Simulation summary

orthorhombic AgTaSe3 (No. 63)
functional: DFT-r2SCAN
remark: without LO-TO splitting
maximum zone-center phonon frequency (no LO-TO splitting): 238 cm⁻¹

monoclinic Os2Se5 (No. 12)
functional: MACE-MPA-0 (machine-learned potential)
remark: without LO-TO splitting
maximum zone-center phonon frequency (no LO-TO splitting): 343 cm⁻¹

orthorhombic RaCu2Cl6 (No. 71), lattice parameters set to RaAg2Cl6 values
functional: DFT-PBEsol
remark: without LO-TO splitting
maximum zone-center phonon frequency (no LO-TO splitting): 354 cm⁻¹

monoclinic Cd3Zn2Se3STe (No. 8), uniaxially strained by +2% along [010], zero transverse strain
functional: CHGNet 0.3.0+D3(BJ) (machine-learned potential)
remark: without LO-TO splitting
maximum zone-center phonon frequency (no LO-TO splitting): 234 cm⁻¹

orthorhombic HfPdSi (No. 62)
functional: DFT-PBEsol
remark: without LO-TO splitting
maximum zone-center phonon frequency (no LO-TO splitting): 369 cm⁻¹

NiAs-type aluminum arsenide, -2.4% (0001) biaxial strain
functional: DFT-PBEsol
remark: without LO-TO splitting
maximum zone-center phonon frequency (no LO-TO splitting): 330 cm⁻¹
measured: unstrained AlAs (zinc blende, F-43m): highest zone-centre phonon = 363 cm⁻¹ (Raman)

orthorhombic PtSi (Pnma), -1% uniaxial strain along [001]
functional: DFT-r2SCAN
remark: without LO-TO splitting
maximum zone-center phonon frequency (no LO-TO splitting): 414 cm⁻¹

cubic MgScIrNi (No. 216)
functional: DFT-PBEsol
remark: without LO-TO splitting
maximum zone-center phonon frequency (no LO-TO splitting): 317 cm⁻¹

tetragonal MgBe2ZnS4 (No. 111), (001) in-plane biaxial strain of +2%, no out-of-plane cell relaxation
functional: SevenNet-0 (machine-learned potential)
remark: without LO-TO splitting
maximum zone-center phonon frequency (no LO-TO splitting): 519 cm⁻¹

monoclinic NaInSTe (No. 9)
functional: DFT-r2SCAN
remark: without LO-TO splitting
maximum zone-center phonon frequency (no LO-TO splitting): 314 cm⁻¹

Ni2AuZn3 (P4/mmm)
functional: DFT-r2SCAN
remark: without LO-TO splitting
maximum zone-center phonon frequency (no LO-TO splitting): 249 cm⁻¹

tetragonal MgZr2Rh (No. 99), under an applied pressure of 4.5 GPa
functional: DFT-HSE06
remark: without LO-TO splitting
maximum zone-center phonon frequency (no LO-TO splitting): 306 cm⁻¹

cubic CuSn2 (No. 225)
functional: DFT (LDA)
remark: without LO-TO splitting
maximum zone-center phonon frequency (no LO-TO splitting): 134 cm⁻¹

cubic Hf2RuCu (No. 225)
functional: DFT-HSE06
remark: without LO-TO splitting
maximum zone-center phonon frequency (no LO-TO splitting): 162 cm⁻¹

monoclinic Sr2CdPbS4 (No. 10)
functional: DFT-r2SCAN
remark: without LO-TO splitting
maximum zone-center phonon frequency (no LO-TO splitting): 269 cm⁻¹

LiScAuIn (F-43m)
functional: PET-MAD-S 1.6 (machine-learned potential)
remark: without LO-TO splitting
maximum zone-center phonon frequency (no LO-TO splitting): 327 cm⁻¹

cubic MgHfPtZn (No. 216), -0.75% (001) biaxial strain
functional: DFT-r2SCAN
remark: without LO-TO splitting
maximum zone-center phonon frequency (no LO-TO splitting): 275 cm⁻¹

Ta3P5 (Cmcm), +1.5% biaxial strain in the (010) plane
functional: PET-MAD-S 1.6 (machine-learned potential)
remark: without LO-TO splitting
maximum zone-center phonon frequency (no LO-TO splitting): 452 cm⁻¹

orthorhombic Cu2CdVS2Se2 (No. 42)
functional: DFT-PBEsol
remark: without LO-TO splitting
maximum zone-center phonon frequency (no LO-TO splitting): 408 cm⁻¹

trigonal RbMgSbI6 (No. 149), under an applied pressure of 4 GPa
functional: DFT-PBEsol
remark: without LO-TO splitting
maximum zone-center phonon frequency (no LO-TO splitting): 257 cm⁻¹

cubic Lu3Zr (No. 221), lattice parameters set to Sc3Zr values
functional: DFT-PBEsol
remark: without LO-TO splitting
maximum zone-center phonon frequency (no LO-TO splitting): 148 cm⁻¹

orthorhombic SrCaTi2O6 (No. 26)
functional: DFT-r2SCAN
remark: without LO-TO splitting
maximum zone-center phonon frequency (no LO-TO splitting): 829 cm⁻¹

cubic LiBC4As4 (No. 215)
functional: DFT-r2SCAN
remark: without LO-TO splitting
maximum zone-center phonon frequency (no LO-TO splitting): 1350 cm⁻¹

orthorhombic YNiB2 (No. 38)
functional: PET-OMat-S (machine-learned potential)
remark: without LO-TO splitting
maximum zone-center phonon frequency (no LO-TO splitting): 988 cm⁻¹